Calculations on W5Mo4 (space group I4/mmm) with EAM (force field) yield a mean atomic volume of 15.8 Å3/atom.
With r2SCAN meta-GGA, we obtain for InAlSbAs (space group Pmm2) a mean atomic volume of 28.7 Å3/atom.
With HSE06+D3, we obtain for C4H6N6O3 (space group C2/c) a mean atomic volume of 9.7 Å3/atom. In the lab, it shows a volume of 9.76 Å³/atom (100 K, diffraction).
Calculations on D022 NbAl3 with SevenNet-0 (machine-learned potential) yield a mean atomic volume of 16.1 Å3/atom.
With PET-OMat-S (machine-learned potential), we obtain for Nb2Ti3N5 (space group P-6m2) a mean atomic volume of 10.4 Å3/atom.
Calculations on TiCr2NbO8 (space group C222) (P = 6 GPa) with GGA-PBEsol yield a mean atomic volume of 11.0 Å3/atom.
With r2SCAN meta-GGA, we obtain for Sc9Al3N2 (space group P-3m1) (-1.5% biaxial strain in the (0001) plane) a mean atomic volume of 18.2 Å3/atom.
With SG4, we obtain for Rb4CdZnSn2 (space group C2/m) a mean atomic volume of 39.4 Å3/atom.
With rev-vdW-DF2, we obtain for Hf2ZrTiSe8 (space group P2) (-1.6% biaxial strain parallel to (100)) a mean atomic volume of 23.5 Å3/atom.
Calculations on UGe2 (space group Cmmm) (+1.5% biaxial strain parallel to (100)) with PET-OMat-S (machine-learned potential) yield a mean atomic volume of 20.7 Å3/atom.
Calculations on TiSnPtS6 (space group P-31c) with SCAN+rVV10 yield a mean atomic volume of 21.0 Å3/atom.
Calculations on Ta8V3CrIr4 (space group Pm-3m) with GGA-PBEsol yield a mean atomic volume of 15.4 Å3/atom.